PBEsol+DMFT gives WC-type NbN in P-6m2, No. 187 (shear strain of +4.5% between the [11-20] and [1-100] directions) a calculated energy gap of 0.00 eV. As measured, unstrained NbN (Fm-3m) has a band gap of 0 eV (a metal, no gap).
HSE06+D3 gives C22H14N2 in P21/c, No. 14 (external pressure of 2 GPa) a calculated energy gap of 2.77 eV.